Computed values

At the AM05 level, ZrTa<sub>2</sub> (Fd-3m) shows a mean density of states in a window of roughly ±0.2 eV centred on E<sub>F</sub> of 1.923 states/eV per atom.
According to PET-OMat-S (machine-learned potential), CuInW<sub>2</sub>O<sub>8</sub> (C2/c) (+4.5% shear strain between [001] and [010]) has an energy difference ΔE with respect to the unstrained lattice of 4.984 meV atom⁻¹ and a stress in shear of 2.884 GPa.
At the GGA-PBE level, periclase (MgO) (+3% biaxial strain in the (111) plane, other dimensions held) shows an energy difference ΔE with respect to the unstrained lattice of 20.23 meV atom⁻¹ and an avg. in-plane stress (+ = tension) of 10.28 GPa.
At the GGA-PBE level, VReIrPt (Pmm2) (-3% biaxial strain in the (001) plane) shows a maximum distance from Pt to its first-shell neighbors of 2.833 Å and a strain component in the direction normal to (001) of 2.185 %.
According to r2SCAN+rVV10, BaSrZrSnO<sub>6</sub> (F-43m) has a formation energy of -3.11 eV/atom.
At the SevenNet-0 (machine-learned potential) level, BaCaBi (I4/mmm) shows a lowest q = 0 optical phonon frequency ν<sub>opt</sub> (minus sign if imaginary) of 26.13 1/cm.
According to GGA-PBEsol, ZrTi<sub>2</sub>O<sub>6</sub> (C2) (-1.5% biaxial strain in the (100) plane) (remark: doubtful) has a direction-averaged hole mass m<sub>h</sub> (harmonic mean) of 2.198 mₑ.
According to DFT-LDA, InI<sub>3</sub> (P2<sub>1</sub>/c) (+1.5% biaxial strain in the (001) plane) has a cell volume per atom of 39.0 A^3/atom.
According to r2SCAN+rVV10, HfZr<sub>4</sub>O<sub>10</sub> (I4/mmm) has a calculated minimum direct energy gap of 4.002 eV.
According to PBE+D3(BJ), NaLiH<sub>2</sub> (P4/mmm) (+1% biaxial strain in the (001) plane) has a cell volume per atom of 10.7 A^3/atom.
At the MACE-MPA-0 (machine-learned potential) level, Ni<sub>6</sub>BPb<sub>2</sub> (P-62m) shows a bulk modulus B of 99 GPa.
According to MACE-MPA-0 (machine-learned potential), InScSi<sub>2</sub>O<sub>7</sub> (C2) has a lowest q = 0 optical phonon frequency ν<sub>opt</sub> (minus sign if imaginary) of 124.2 1/cm.
According to PET-OMat-S (machine-learned potential), zinc-blende GaN has a modulus of rigidity (Hill average) of 106.0 GPa, a Hill-averaged Young's modulus of 262.1 GPa, a single-crystal elastic constant C11 of 252.8 GPa, a single-crystal elastic constant C12 of 121.8 GPa, a single-crystal elastic constant C44 of 146.5 GPa and a polycrystalline Poisson's ratio ν (Hill average) of 0.236. In experiments on GaN (F-43m), the C11 is 285 GPa (4.7 K, picosecond acoustics). In experiments on GaN (F-43m), the Young's modulus is 293 GPa (film, Berkovich nanoindentation), the C12 is 149 GPa (film, 515 nm, 295 K, surface Brillouin scattering) and the C44 is 157.7 GPa (film, 515 nm, 295 K, surface Brillouin scattering). In experiments on GaN (P63mc), the Poisson's ratio is 0.183 (298 K). In experiments on GaN (wurtzite, P63mc), the shear modulus is 121 GPa (single crystal, indentation).
According to GGA-PBE, delta-MoN (P6<sub>3</sub>mc) (remark: doubtful: it includes the strain energy of another functional's geometry) has a formation energy of -0.64 eV/atom. Measurements on MoN (phase not stated) find a formation enthalpy of -17 kcal/mol.
At the PET-MAD-S 1.6 (machine-learned potential) level, Ag4AsBr (R-3m) shows a cell volume per atom of 22.4 A^3/atom.
According to PBE+D3(BJ), BiSb<sub>3</sub>Te<sub>6</sub> (Cm) (-2% biaxial strain in the (001) plane) has a maximum distance from Sb to its first-shell neighbors of 3.261 Å and a strain component in the direction normal to (001) of 2.834 %.